{"formula": "Be₂Pt", "sg": "I4/mmm", "xc": "DFT (PBEsol)", "calculated E_g [eV]": 0.0}
{"formula": "ZnNaP", "sg": "P6₃/mmc", "xc": "hybrid DFT (HSE06)", "calculated E_g [eV]": 1.9}
{"formula": "Cs4UO5", "sg": "I4/m", "xc": "hybrid DFT (HSE06)", "calculated E_g [eV]": 3.2}
{"formula": "CrKS", "sg": "P4/nmm", "xc": "hybrid DFT (HSE06)", "calculated E_g [eV]": 0.4}
{"formula": "BiMnNa", "sg": "P4/nmm", "xc": "DFT (r2SCAN)", "calculated E_g [eV]": 0.8}
{"formula": "BiTe (bismuth monotelluride)", "sg": "Fm3̄m", "xc": "DFT (r2SCAN)", "calculated E_g [eV]": 0.0}
{"formula": "BiIBr₂", "sg": "C2/m", "xc": "r2SCAN+D3", "calculated E_g [eV]": 2.6}
{"formula": "K2PdCl4", "sg": "P4/mmm", "xc": "hybrid DFT (HSE06)", "calculated E_g [eV]": 3.2, "lab value": "optical gap = 1.83 eV (single crystal, 8 K, optical absorption)"}
{"formula": "Ca4PdAs2", "sg": "Cmmm", "xc": "hybrid DFT (HSE06)", "calculated E_g [eV]": 0.0}
{"formula": "RbSCN (rubidium thiocyanate)", "sg": "Cm", "xc": "DD-RSH-CAM with spin-orbit coupling", "calculated E_g [eV]": 7.3}
{"formula": "K₄TeO₅", "sg": "I4", "xc": "DD-r2SCANH with spin-orbit coupling", "calculated E_g [eV]": 5.6}
{"formula": "K2Al2As2O7", "sg": "R-3m", "xc": "r2SCAN+rVV10", "calculated E_g [eV]": 4.9}
{"formula": "Cs2TlBi", "sg": "Fm-3m", "xc": "hybrid DFT (HSE06)", "calculated E_g [eV]": 0.4}
{"formula": "AlReMoTi", "sg": "F4̄3m", "xc": "DFT (PBE)", "calculated E_g [eV]": 0.0}
{"formula": "SrPr2Sc2O7", "sg": "I4/mmm", "xc": "hybrid DFT (HSE06)", "remark": "4f levels left out", "calculated E_g [eV]": 5.1}
{"formula": "Mn₄Ca₂As₃P", "sg": "P4mm", "xc": "hybrid DFT (HSE06)", "calculated E_g [eV]": 0.6}